Sr2SiF8 (C2/m), +2% uniaxial strain along [001]
functional: r²SCANh
cell volume per atom: 14.2 A^3/atom

Co2Si (dicobalt silicide) (Fm-3m), -2% biaxial strain in the (001) plane
functional: DFT (LDA)
cell volume per atom: 11.3 A^3/atom
experimental value: unstrained Co2Si (Pnma): volume 10.89 Å³/atom (diffraction)

LaLu5Bi2O6 (Cm)
functional: DFT-r2SCAN
cell volume per atom: 18.4 A^3/atom

MoVSi2 (P2/m)
functional: TM
heat of formation: -0.33 eV atom⁻¹

Hf4AsSnN2 (P-6m2)
functional: PET-OMat-S (machine-learned potential)
cell volume per atom: 16.2 A^3/atom

GaAl2Sb3 (Imm2)
functional: DFT-PBEsol
shear modulus (VRH average): 29.52 GPa
Hill-averaged Young's modulus: 74.73 GPa
ν_H: 0.266
Vickers hardness (empirical model): 4.457 GPa
polycrystalline longitudinal elastic wave velocity v_l: 4.462 km/s

TiWPtAl3 (Amm2), -3% uniaxial strain along [010]
functional: HLE17
calculated VBM–CBM gap: 0.00 eV

NiAgCu2 (P2/m)
functional: DFT-HSE06
calculated VBM–CBM gap: 0.00 eV

MnGa2S3O (P1)
functional: DFT-HSE06
frequency of the highest optical mode at Γ in the computed cell: 607.9 cm^-1
formation energy referenced to the I-4 phases of MnGa2S4 and MnGa2O4: 29.17 meV atom⁻¹

Na2TiCl6 (sodium hexachlorotitanate) (P-3m1)
functional: DFT-r2SCAN
remark: doubtful: two programs disagree under PBEsol
lattice parameter c: 5.963 angstrom

Sc3Pt2In (P4/mmm)
functional: LDA+SOC
N(E) within ~0.2 eV of E_F: 0.727 states/eV per atom

Y4Te3S4 (C2/m)
functional: DFT (LDA)
heat of formation: -1.87 eV atom⁻¹

K2SnSe3 (P-1), -0.5% biaxial strain in the (001) plane
functional: DFT-HSE06
calculated VBM–CBM gap: 2.65 eV

TaMnIrRh (Pmmm)
functional: optB88-vdW
N(E) within ~0.4 eV of E_F: 0.798 states/eV per atom
DOS spin polarization near E_F: -25.24 %
largest on-site spin moment: 2.044 μ_B

LiAlGe (F-43m)
functional: PET-OMAD-S (machine-learned potential)
cell volume per atom: 17.6 A^3/atom
experimental value: volume 17.81 Å³/atom (293 K, diffraction)

CuGe2P3 (Cm)
functional: DFT (LDA)
N(E) within ~0.4 eV of E_F: 0.109 states/eV per atom

Y4FeRuNi2 (I4/mmm), -1.5% biaxial strain in the (110) plane
functional: DFT-r2SCAN
cell volume per atom: 18.7 A^3/atom

La3In2 (Immm)
functional: WC
remark: doubtful: it includes the strain energy of another functional's geometry
heat of formation: -0.43 eV atom⁻¹

AgCaCoH6 (F-43m)
functional: DFT-r2SCAN
hole effective mass (harmonic mean over directions): 1.512 mₑ

Hf2TiSe5S (Cm)
functional: r²SCAN+D3(BJ)
average distance between S and its 3 nearest neighbours: 2.471 angstrom
average distance between Se and its 3 nearest neighbours: 2.636 angstrom

Nb6GePt (Pm-3)
functional: LAK
remark: doubtful: the average over energy may be far from the value at the Fermi level itself, and can even change the other way
N(E) within ~0.2 eV of E_F: 1.470 states/eV per atom

KPdO6Br (P312)
functional: r²SCAN+D3(BJ)-ATM
remark: doubtful
hole effective mass (harmonic mean over directions): 5.695 mₑ

SrAu2GaSn (Imm2)
functional: HSE03
calculated VBM–CBM gap: 0.00 eV

ScInSe2 (P63/mmc), +2% biaxial strain in the (0001) plane
functional: B1WC
cell volume per atom: 25.0 A^3/atom